Simulation summary

With r2SCAN, we obtain for PdTe (Fm-3m) (+1.5% biaxial strain in the (001) plane, other dimensions held) a lowest optical phonon at the zone centre (negative if imaginary) of 120.5 cm⁻¹. With CHGNet 0.3.0+D3(BJ) (machine-learned potential), we obtain for trigonal AgGaP2Se6 (P-31c, #163) a volume of 22 Å³/atom. Experimentally, it has a volume of 23.44 Å³/atom (diffraction). With PBEsol, we obtain for NiGe (P63/mmc) a volume of 14 Å³/atom. Experimentally, NiGe (Pnma) has a volume of 13.40 Å³/atom (diffraction). With PBEsol, we obtain for Sc2Se3 (Fddd) (-2% biaxial strain in the (001) plane) an energy relative to the unstrained cell of 7.313 meV/atom and a mean in-plane stress, positive in tension of -2.427 GPa. With r2SCAN+D3(BJ), we obtain for monoclinic LiAsO2 (P21/m, #11) a formation energy of -1.7 eV/atom. Calculations on cubic Rb2TlAuH6 (Fm-3m, #225) with r2SCAN yield a formation energy of -0.1 eV/atom. Calculations on trigonal Al2B6N5P3 (P3m1, #156) with PBEsol yield a formation energy of -0.6 eV/atom. Calculations on C14H10 (P21) (at 2 GPa) with rVV10 (remark: doubtful) yield a mean electron effective mass of 2.32 m_e. With rev-vdW-DF2, we obtain for trigonal MoTi2SSe5 (P3m1, #156) a formation energy of -1.0 eV/atom. Calculations on trigonal NiAuCu3In (P3m1, #156) with r2SCAN yield a formation energy of 0.0 eV/atom. With PBEsol, we obtain for hexagonal Nb4InSnC2 (P-6m2, #187) a volume of 16 Å³/atom. With PBEsol+DMFT, we obtain for ReFe2Si3 (Cmmm) (on the lattice of MnFe2Si3) a largest lasting moment of a d shell in the paramagnet of 0.639 μB, a largest instantaneous moment of a d shell of 1.760 μB and a mass enhancement of the quasiparticles of 1.639. With MS-B86bl, we obtain for tetragonal Ba2Au3Se2Te2 (I4/mmm, #139) a density of states within about 0.2 eV of the Fermi level of 0.214 states/eV per atom. With PET-OMat-S (machine-learned potential), we obtain for orthorhombic Y2Fe8SiGe (Immm, #71) a shear modulus (Hill average) of 72.87 GPa, a Young's modulus (Hill average) of 178.6 GPa, a Poisson's ratio (Hill average) of 0.226, a longitudinal speed of sound in a polycrystal of 5.417 km/s, a transverse speed of sound in a polycrystal of 3.225 km/s and an elastic Debye temperature of 437.7 K. With HSE06, we obtain for W4CoAl3 (Cm) (on the lattice of Ti4CoAl3) a net magnetic moment of 0.3 μB/atom. With SCAN, we obtain for trigonal HfMoS2Te2 (P3m1, #156) (remark: doubtful: it includes the strain energy of another functional's geometry) a formation energy of -0.8 eV/atom. With r2SCAN, we obtain for Co2PdSi2 (P4/mbm) (-2.4% biaxial strain in the (100) plane) a lattice constant c of 2.563 Å, a density of 8.297 g/cm³, a mean distance to the nearest neighbour of 2.334 Å, a shortest distance from Si to its first shell of neighbours of 2.300 Å, a longest distance from Si to its first shell of neighbours of 2.839 Å and a strain normal to the (100) plane of 2.148 %. With OFR2, we obtain for trigonal Sr3NbFe2O9 (P-3m1, #164) a density of states within about 0.4 eV of the Fermi level of 0.226 states/eV per atom, a spin polarisation near the Fermi level of -46.33 % and a largest spin moment on one atom of 2.957 μB. With B1WC, we obtain for rhombohedral RbCuF6 (R-3, #148) a calculated smallest direct gap of 2.546 eV. Calculations on rhombohedral H4MnP3NS6 (R3, #146) with PBEsol yield a calculated band gap of 1.0 eV. Calculations on orthorhombic Cu2HgGeSe3Te (Amm2, #38) with BEEF-vdW (remark: doubtful: it includes the strain energy of another functional's geometry) yield an energy relative to the Cm order of 5.864 meV/atom. With r2SCAN, we obtain for orthorhombic WNi2Si3 (Pmc21, #26) (+1.5% equibiaxial strain in (100), other strain components zero) a calculated band gap of 0.0 eV. With LDA, we obtain for hexagonal EuLiP (P63/mmc, #194) a density of states within about 0.2 eV of the Fermi level of 1.398 states/eV per atom, a spin polarisation near the Fermi level of 98.23 % and a largest spin moment on one atom of 6.738 μB. With r2SCAN, we obtain for IrF4 (Fdd2) (at 5 GPa) a longest distance from Ir to its first shell of neighbours of 1.992 Å and a change in volume of -8.684 %. With Stillinger-Weber (force field), we obtain for Hg3STe2 (Imm2) a lowest optical phonon at the zone centre (negative if imaginary) of 46.95 cm⁻¹. With PBEsol, we obtain for tetragonal Fe3MnNi12 (P4/mmm, #123) a net magnetic moment of 1.2 μB/atom. With SCAN+rVV10, we obtain for rhombohedral Ta2W3Ti2 (R-3m, #166) a volume of 16 Å³/atom. With PBEsol, we obtain for rhombohedral MgS (R3m, #160) a bulk modulus of 58 GPa. In the lab, MgS (Fm-3m) shows a bulk modulus of 78.9 GPa (powder, high-pressure equation of state). Calculations on trigonal Ta3MoN2 (P3m1, #156) (-1.5% isotropic strain within the (0001) plane) with HSE06 yield a density of states within about 0.2 eV of the Fermi level of 0.435 states/eV per atom, an energy relative to the unstrained cell of 6.279 meV/atom and a mean in-plane stress, positive in tension of -4.675 GPa. Calculations on orthorhombic SrIrPd (Imma, #74) (at the lattice parameters of SrIrNi) with SevenNet-0 (machine-learned potential) yield a bulk modulus of 178 GPa. With PBEsol+D3(BJ), we obtain for AgNCO (P21/m) (at 1.5 GPa) a mean electron effective mass of 1.67 m_e. Calculations on KAlSnPbO6 (R3) with r2SCAN yield a volume of 13 Å³/atom.